PBE run on cubic intermetallic MgZrRu2 in Fm-3m, cubic finished: formation energy from the elements = -0.28 eV/atom
r²SCAN+U run on MnVO2F4 in P1 (remark: the magnetic order is undecided) finished: maximum on-site magnetic moment = 3.26 Bohr magnetons, spontaneous magnetization = 0.48 T, ferromagnetic stabilization energy relative to the lowest competing magnetic order = 0.3 meV per magnetic atom
r²SCAN run on orthorhombic intermetallic CeCoZn in Pnma, orthorhombic finished: average volume per atom = 17.4 Å3/atom
r²SCAN+rVV10 run on trigonal O6Os2Sb in P-31m, trigonal finished: theoretical density = 10.15 g/cm3, ΔE vs. competing phases = 150 meV per atom, cohesive energy (E_coh) = 5.22 eV/atom, density of states at the Fermi level = 0.03 per eV per atom
PBE+U fit to orders, Monte Carlo run on orthorhombic VOF (vanadium(III) oxyfluoride) in Pmn21, orthorhombic, transition: Curie finished: Curie temperature from energy mapping = 245 K
r²SCAN run on triclinic LaAs2 (lanthanum diarsenide) in P-1, triclinic finished: theoretical density = 6.26 g/cm3, ΔE vs. competing phases = 34 meV per atom, cohesive energy (E_coh) = 4.43 eV/atom, density of states at the Fermi level = 0.25 per eV per atom [experiment: LaAs2 (high-temperature LaAs2 type (above 750 C), C2/c): density = 6.389 g/cm³ (B2/b setting, gamma = 135.16 deg, X-ray diffraction)]
HSE06 run on trigonal As2Cs2O6RbSc in P-3m1, trigonal finished: calculated minimum direct band gap = 4.34 eV
r²SCAN run on orthorhombic LiB3O5 (lithium triborate) in C2221, orthorhombic finished: calculated band gap = 5.53 eV [experiment: LiB3O5 (Pna21): band gap = 7.75 eV (298 K, direct)]
r²SCAN+rVV10 run on monoclinic Hf5S8Sn2Te4 in C2/m, monoclinic finished: magnetization M = 0.00 μB/atom
PBE run on orthorhombic Ta4Os2B3 (tantalum osmium boride) in Cmcm, orthorhombic finished: formation energy from the elements = -0.59 eV/atom
PBE run on monoclinic La2Lu4O9 (lanthanum lutetium oxide) in C2/m, monoclinic finished: formation energy from the elements = -3.42 eV/atom
r²SCAN+rVV10 run on rhombohedral Tl2CuRhBr6 (thallium copper rhodium bromide) in R-3, rhombohedral finished: formation energy from the elements = -0.65 eV/atom
vdW-DF3-opt2 run on orthorhombic SrPtO3 (strontium platinum oxide) in Cmcm, orthorhombic finished: calculated minimum direct band gap = 1.00 eV
PBE run on MgCu2-type SrAl2 in Fd-3m, no spin finished: formation energy from the elements = -0.26 eV/atom
PBEsol+U+V run on monoclinic CoFeF6 (cobalt iron fluoride) in P2/m, monoclinic, element: Co finished: mean linear-response U = 7.08 eV, average intersite interaction V with the ligands from linear-response theory = 1.65 eV, d-state share of the valence band edge calculated with PBEsol+U+V = 6 %
HSE06 run on orthorhombic Cd2OS in Pmc21, orthorhombic finished: formation energy from the elements = -0.86 eV/atom
r²SCAN run on tetragonal RbAgF3 (rubidium silver fluoride) in I4/mcm, tetragonal finished: current spin polarization along the optimal direction = 0.0 %, maximum altermagnetic spin splitting = 0.00 eV, mean altermagnetic spin-splitting energy ⟨ΔE⟩ = 0.000 eV
PBEsol run on hexagonal BOs3SiTa in P-62m, hexagonal, compare: mixture finished: PBEsol equilibrium volume = 12.64 Å3/atom, formation energy calculated with the PBEsol functional = -0.438 eV/atom
r²SCAN run on tetragonal intermetallic LuNbPd2Sn2 in I-42d, tetragonal finished: formation energy from the elements = -0.67 eV/atom
r²SCAN run on triclinic LaY3Be2O8 (lanthanum yttrium beryllium oxide) in P-1, triclinic finished: theoretical density = 5.74 g/cm3, cohesive energy (E_coh) = 6.86 eV/atom
r²SCAN run on monoclinic FNRe in P21/c, monoclinic finished: average volume per atom = 11.3 Å3/atom
r²SCAN+rVV10 run on monoclinic CsCuHg2I6 (cesium copper mercury iodide) in P21, monoclinic finished: shear modulus μ = 5 GPa, Young's modulus (Y) = 14 GPa
r²SCAN run on hexagonal KTaSe3 (potassium tantalum selenide) in P63mc, hexagonal finished: theoretical density = 5.28 g/cm3, cohesive energy (E_coh) = 4.37 eV/atom
r²SCAN run on cubic Pa3ZrS4 (protactinium zirconium sulfide) in Pm-3m, cubic, wavelength: 633, thickness: 10 finished: CIELAB b* = -1, chroma C* = 13, α_sol (flat surface) = 43 %, VLT of a 10 nm film = 41 %, spectral bandwidth of optical hyperbolicity = 0.00 eV
HSE06 run on KAlO2 in Ima2 finished: magnetization M = 0.00 μB/atom
r²SCAN+rVV10 run on MnFeAsTe in Pmm2 finished: theoretical density = 5.52 g/cm3, ΔE vs. competing phases = 211 meV per atom, cohesive energy (E_coh) = 3.62 eV/atom
PBE run on tetragonal La5Tl2PbN (lanthanum thallium lead nitride) in I4/mcm, tetragonal finished: theoretical density = 7.75 g/cm3, cohesive energy (E_coh) = 4.41 eV/atom, density of states at the Fermi level = 0.52 per eV per atom
r²SCAN+rVV10 run on orthorhombic Be11C4N2 in Amm2, orthorhombic finished: calculated band gap = 1.28 eV
PBE run on monoclinic Cr3KS2Se3 in P21/m, monoclinic finished: formation energy from the elements = -0.77 eV/atom
PBE run on tetragonal Hf2Pt2InSb (hafnium platinum indium antimonide) in I-42d, tetragonal finished: average volume per atom = 21.8 Å3/atom
r²SCAN run on orthorhombic TiBeP (titanium beryllium phosphide) in Pnma, orthorhombic finished: theoretical density = 4.10 g/cm3, ΔE vs. competing phases = 158 meV per atom, cohesive energy (E_coh) = 4.68 eV/atom, density of states at the Fermi level = 0.56 per eV per atom
r²SCAN run on alpha-Ta5Si3 in I4/mcm finished: average volume per atom = 15.8 Å3/atom [experiment: volume = 15.76 Å³/atom (diffraction)]